Calculated properties

Formula, Symmetry, Case, Method, Remark, Result, experiment
NbTiWSi6, "P2, No. 3", -, LDA, doubtful: it includes the strain energy of another functional's geometry, heat of formation -0.57 eV atom⁻¹, -
Zn2Hg2Se3Te, Pm, at 4 GPa, PBEsol, -, V/N 25.1 A^3/atom, -
AlNbO4, "P-4m2, No. 115", external pressure of 20 GPa, MS2, -, calculated Eg 2.59 eV, -
In5PSb4, "R3m, No. 160", +4.5% [0001]/[1-100] shear strain, PBE, -, calculated Eg 0.00 eV, -
Cu4ClI3, "Cm, No. 8", -, PBEsol, -, electron effective mass m* 0.17 m0, -
Cr2Sn2O7, "I4_1/amd, No. 141", -, r²SCAN, -, total magnetic moment per atom 0.00 μB/atom, -
Cd3HgS3Se, "P3m1, No. 156", +3.6% [1-100]/[11-20] shear strain, Stillinger-Weber (force field), -, strain energy 3.658 meV atom⁻¹; shear stress τ 1.263 GPa, -
Ni6SbTe2, "I4mm, No. 107", -, PBEsol, -, lattice constant a 3.763 angstrom; unit-cell edge length c 18.84 angstrom; mass density 9.078 g/cm^3; average nearest-neighbor distance ⟨dNN⟩ 2.521 angstrom, -
L10 PtMn, -, -, PBEsol, not the ground state, lattice constant a 2.866 angstrom; unit-cell edge length c 3.504 angstrom; mass density 14.43 g/cm^3; average nearest-neighbor distance ⟨dNN⟩ 2.679 angstrom; minimum nearest-neighbour distance for Pt 2.679 angstrom, "a = 2.83, c = 3.66 Å (diffraction)"
HfTi3O8, "C2/m, No. 12", "under uniaxial strain of +1.5% in the [001] direction, other dimensions fixed", r²SCAN, doubtful, electron effective mass m* 1.00 m0, -
BN, "Fmm2, No. 42", -, r2SCANh, -, calculated minimum direct band gap 5.879 eV, "BN (hexagonal (layered), P63/mmc): smallest direct gap 6.42 eV (film, 300 K, photocurrent excitation spectroscopy)"
B2AlP2N, "P3m1, No. 156", -, PBE, -, calculated Eg 0.00 eV, -